Simulation summary

According to r2SCAN meta-GGA, Al₃BN₄ in Cmc2₁ has a cell volume per atom of 9.2 Å³/atom.

At the DFT-LDA level, Co₆Ge₆Hf in P6/mmm shows a cell volume per atom of 12.5 Å³/atom.

According to r2SCAN+rVV10, GeO₁₀Zr₄ in I4/mmm has a cell volume per atom of 10.6 Å³/atom.

At the DFT (PBEsol) level, C₃N₄Ti₇ in R3m (+1.5% isotropic strain within the (112̄0) plane) shows a cell volume per atom of 9.8 Å³/atom.

At the rev-vdW-DF2 level, GaGe₂InTe₅ in P3m1 shows a cell volume per atom of 28.4 Å³/atom.

According to GFN1-xTB (tight binding), zinc-blende BP in F-43m (+1.5% biaxial strain in the (001) plane) has a cell volume per atom of 12.2 Å³/atom. As measured, unstrained BP (F-43m) has a volume of 11.68 Å³/atom (diffraction).

According to r2SCAN+D3(BJ)-ATM, Th₂Tl in I4/mcm has a cell volume per atom of 30.8 Å³/atom.

According to DFT (PBEsol), Ag₂In₂SeTe₃ in Amm2 has a cell volume per atom of 31.7 Å³/atom.

At the DFT (PBEsol) level, rosiaite-type O₆Sb₂Sr ([0001] axis strained uniaxially by -2%) shows a cell volume per atom of 14.4 Å³/atom. Measurements on unstrained O6Sb2Sr (P-31m) find a volume of 14.35 Å³/atom (294 K, diffraction).

According to PBE+D3(BJ), OZn in P6₃/mmc has a cell volume per atom of 14.2 Å³/atom. In the lab, OZn (P63mc) shows a volume of 11.90 Å³/atom (293 K, diffraction).

At the DFT (PBEsol) level, Cu₄In₃Sn in Pmm2 ([100] axis strained uniaxially by -1%) shows a cell volume per atom of 17.6 Å³/atom.

At the PET-OMat-S (machine-learned potential) level, Ba₃Nb₂O₉Sr in P6₃/mmc shows a cell volume per atom of 17.3 Å³/atom. Experimentally, Ba3Nb2O9Sr (P63/mmc) has a volume of 16.33 Å³/atom (diffraction).

According to DFT (PBEsol), N₃NbTa₂ in Imm2 has a cell volume per atom of 10.7 Å³/atom.

According to r2SCAN meta-GGA, BiIn₃ in Fm3̄m has a cell volume per atom of 28.7 Å³/atom.

At the r2SCAN meta-GGA level, trigonal Te in P3221 shows a cell volume per atom of 36.1 Å³/atom. Experiment gives it a volume of 33.99 Å³/atom (diffraction).

At the MACE-MPA-0 (machine-learned potential) level, Nb2MoN3 in P-6m2 shows a cell volume per atom of 10.7 Å³/atom.

According to DFT (PBE), O₃W in Pm3̄m has a cell volume per atom of 14.0 Å³/atom. When O3W (P21/c) is measured, the volume is 13.22 Å³/atom (diffraction).

According to DFT-LDA, Mo₂W in P3̄m1 (+0.5% isotropic strain within the (0001) plane) has a cell volume per atom of 15.2 Å³/atom.

At the DFT (PBEsol) level, GaAlAs2 in P3m1 (-2.4% biaxial strain in the (0001) plane) shows a cell volume per atom of 22.2 Å³/atom.

At the DFT (PBEsol) level, ordered EuGa₀.₅Al₁.₅ in R3̄m (-2.25% isotropic strain within the (0001) plane) shows a cell volume per atom of 19.9 Å³/atom.

According to PET-OMAD-S (machine-learned potential), AsBInP in P3m1 has a cell volume per atom of 19.1 Å³/atom.

According to r2SCAN+D3(BJ), β-InSe has a cell volume per atom of 29.7 Å³/atom.

At the DFT (PBEsol) level, HfO₆Pb₂Sn in I4/m (-0.8% isotropic strain within the (100) plane) shows a cell volume per atom of 13.4 Å³/atom.

At the DFT (PBE) level, wurtzite MgTe in P63mc shows a cell volume per atom of 34.5 Å³/atom. Experiment gives it a volume of 32.42 Å³/atom (diffraction).

At the GFN1-xTB (tight binding) level, InGa2Al2P5 in R3m (+1.5% biaxial strain in the (11-20) plane) shows a cell volume per atom of 23.1 Å³/atom.

According to DFT-LDA, Al₂As₄BIn in Pm ([100] axis strained uniaxially by -2.4%) has a cell volume per atom of 20.7 Å³/atom.

At the GFN1-xTB (tight binding) level, CSi in Pmma (remark: doubtful: it relaxed to a cell whose proportions differ from the given one's by over 8%) shows a cell volume per atom of 11.6 Å³/atom. Experimentally, CSi (R3m) has a volume of 10.33 Å³/atom (diffraction).

According to DFT (PBE), Al₁₀TaW in P312 ([112̄0] axis strained uniaxially by -2.4%) has a cell volume per atom of 15.7 Å³/atom.

At the DFT (PBEsol) level, Mo6PtAl in Pm-3 shows a cell volume per atom of 15.1 Å³/atom.

At the RPBE level, MgZnO2 in R-3m shows a cell volume per atom of 10.2 Å³/atom.

At the PET-OMAD-S (machine-learned potential) level, AsCu₃Se₄ in I4̄2m (+1.5% isotropic strain within the (100) plane) shows a cell volume per atom of 21.1 Å³/atom.

At the PET-MAD-S 1.6 (machine-learned potential) level, In₂NSb in P4̄m2 shows a cell volume per atom of 23.8 Å³/atom.